{"compound": "Ga2AlAs3", "space_group": "Pm", "method": "r²SCAN", "cell volume per atom [Å^3/atom]": 22.8}
{"compound": "TiMnIr₂Br₁₂", "space_group": "C2, #5", "method": "vdW-DF-cx", "cell volume per atom [Å^3/atom]": 26.7}
{"compound": "InGa₂As₃", "space_group": "I4̄m2, #119", "method": "PBE+D3", "cell volume per atom [Å^3/atom]": 25.2}
{"compound": "Si₅C₇", "space_group": "P1, #1", "method": "LDA", "cell volume per atom [Å^3/atom]": 9.0}
{"compound": "CdO", "space_group": "Fm3̄m, #225", "method": "PBEsol", "cell volume per atom [Å^3/atom]": 13.0, "expt.": "volume 12.95 Å³/atom (diffraction)"}
{"compound": "Y₂AlGaO₆", "space_group": "R3̄, #148", "method": "BLYP", "cell volume per atom [Å^3/atom]": 11.4}
{"compound": "Ga₃AsP₂O₁₂", "space_group": "C2, #5", "method": "LDA", "cell volume per atom [Å^3/atom]": 12.5}
{"compound": "Ba₄SeS₇", "space_group": "P1, #1", "method": "WC", "cell volume per atom [Å^3/atom]": 29.0}
{"compound": "MnFe₂", "space_group": "Fmmm, #69", "method": "MEAM (force field)", "cell volume per atom [Å^3/atom]": 11.9}
{"compound": "InScO3", "space_group": "C2/m", "method": "PET-OMat-S (machine-learned potential)", "cell volume per atom [Å^3/atom]": 13.1}
{"compound": "Pb₆Zn₂Se₃Te₅", "space_group": "Amm2, #38", "method": "SevenNet-0 (machine-learned potential)", "cell volume per atom [Å^3/atom]": 31.6}
{"compound": "epsilon-FeSi", "space_group": "P2₁3, #198", "method": "r²SCAN", "cell volume per atom [Å^3/atom]": 10.7}
{"compound": "Mg₂SiGeN₄", "space_group": "Pc, #7", "method": "SevenNet-l3i5+D3(BJ) (machine-learned potential)", "cell volume per atom [Å^3/atom]": 11.2}
{"compound": "zircon-type ScAsO₄", "method": "PBE", "cell volume per atom [Å^3/atom]": 11.9}
{"compound": "MnReNi4In2", "space_group": "P4/mmm", "method": "PBE", "cell volume per atom [Å^3/atom]": 14.1}
{"compound": "ScInSi₂O₇", "space_group": "C2, #5", "method": "r²SCAN", "cell volume per atom [Å^3/atom]": 11.8}
{"compound": "YSc₂N₃", "space_group": "I4/mmm, #139", "method": "AM05", "cell volume per atom [Å^3/atom]": 12.4}
{"compound": "h-ScN", "space_group": "P6₃/mmc, #194", "method": "PBEsol", "cell volume per atom [Å^3/atom]": 13.1, "expt.": "ScN (Fm-3m): volume 10.94 Å³/atom (diffraction)"}
{"compound": "CaHfTe3", "space_group": "Pnma", "method": "PET-MAD-S 1.6 (machine-learned potential)", "cell volume per atom [Å^3/atom]": 31.0}
{"compound": "K₂B₂ZrO₆", "space_group": "R3̄m, #166", "method": "MACE-MPA-0 (machine-learned potential)", "cell volume per atom [Å^3/atom]": 13.7, "expt.": "volume 12.83 Å³/atom (diffraction)"}
{"compound": "Na₃In", "space_group": "I4/mmm, #139", "method": "MACE-MPA-0 (machine-learned potential)", "remark": "doubtful: it relaxed to a cell whose proportions differ from the given one's by over 8%", "cell volume per atom [Å^3/atom]": 30.1}
{"compound": "BaSrTi₂O₆", "space_group": "I4mm, #107", "method": "rigid-ion Morse (force field)", "remark": "doubtful", "cell volume per atom [Å^3/atom]": 12.5}
{"compound": "Ba2CuO3", "space_group": "Immm", "method": "SevenNet-l3i5 (machine-learned potential)", "cell volume per atom [Å^3/atom]": 17.6}
{"compound": "Mg₉ZnCd₂O₁₂", "space_group": "C2/m, #12", "method": "PBE", "cell volume per atom [Å^3/atom]": 10.3}
{"compound": "SrPd₂Ge₂", "space_group": "I4/mmm, #139", "method": "PET-OMAD-S (machine-learned potential)", "cell volume per atom [Å^3/atom]": 19.4}
{"compound": "Sr₃CaSi₈", "space_group": "C222, #21", "method": "PBEsol", "cell volume per atom [Å^3/atom]": 21.7}
{"compound": "K3NaAu8", "space_group": "P3m1", "method": "PBE", "cell volume per atom [Å^3/atom]": 23.0}
{"compound": "Ir₄Pt₂NiPdSi₈", "space_group": "Cm, #8", "method": "PBEsol", "cell volume per atom [Å^3/atom]": 14.1}
{"compound": "CoPtCu", "space_group": "P3m1, #156", "method": "PBEsol", "cell volume per atom [Å^3/atom]": 12.6}
{"compound": "TaO2F", "space_group": "P42/mmc", "method": "PBEsol", "cell volume per atom [Å^3/atom]": 15.0}
{"compound": "CdI2-type SnSe₂", "method": "PBE+D3", "cell volume per atom [Å^3/atom]": 26.9, "expt.": "volume 25.64 Å³/atom (diffraction)"}
{"compound": "gray As", "method": "LDA", "cell volume per atom [Å^3/atom]": 20.5, "expt.": "volume 21.33 Å³/atom (78 K, diffraction)"}